Calculated properties

PET-OMat (a learned potential that was trained on PBE), at its own relaxed structure and not DFT's predicts that B2 HfRu [Pm-3m, #221] has an E_form of -0.8 eV per atom. Experimentally, it has a formation enthalpy of -183.6 kJ/mol, or -0.9514 eV/atom (calorimetry).